compound & space group & system & functional & result & experiment \\
\hline
calcium magnesium tungstate & R3 & - & DFT (r2SCAN) & electronic permittivity 4.07; lowest optical vibration at Γ 67 cm⁻¹; highest vibration at Γ, with the longitudinal shift 850 cm⁻¹; mean frequency of the polar vibrations 106 cm⁻¹ & - \\
alpha-potassium nitrate & - & - & DFT (r2SCAN) & net magnetic moment 0.00 μB per atom & - \\
sodium hydrogen selenide & R3m & temperature: 300, carriers: holes, doping: 19 & phonons at Γ and the response to a field (r2SCAN+rVV10) & static permittivity, as AMSET was given it 7.4; polar phonon's effective energy 23 meV & - \\
zinc-blende cadmium sulfide & F-43m & - & DFT (r2SCAN) & volume 25.4 Å³ per atom & volume = 24.81 Å³/atom (diffraction) \\
NaLiAuIn & F-43m & - & DFT (r2SCAN) & least plasma energy over polarisations 6.74 eV; share of sunlight that a flat surface absorbs 25 %; plasmonic quality −ε1/ε2 at 633 nm 3.12; reflectance at 633 nm 85 %; transmittance of daylight through a film 10 nm thick 65 % & - \\
Ca$_2$BCF$_3$ & Cmce & - & r2SCAN+rVV10 & calculated band gap 1.40 eV & - \\
ScSI & Pmmn & - & r2SCAN+D4 & formation energy -1.89 eV per atom & - \\
rhenium ditelluride & F-43m & - & r2SCAN+rVV10 & net magnetic moment 0.00 μB per atom & - \\